Calculated properties

Within DFT-LDA, PtCu5 (space group P2/m) is found to have a theoretical band gap of 0.00 eV.
ordered Sn0.375Si0.125Ge0.5 (space group P-43m) (-2.4% (001) biaxial strain) was studied in LAK, where its theoretical band gap equals 0.34 eV.
ScNbO4 (space group P-4m2) (at 8 GPa) was studied in DFT (PBE), where its theoretical band gap equals 1.88 eV. In experiments on ScNbO4 (P2/c), the optical gap is 4.8 eV (from a fit with excitons, not a Tauc plot, at room temperature, by diffuse reflectance, on a powder).
Within r2SCAN meta-GGA, PbCaRuO4 (space group I4mm) is found to have a theoretical band gap of 0.00 eV.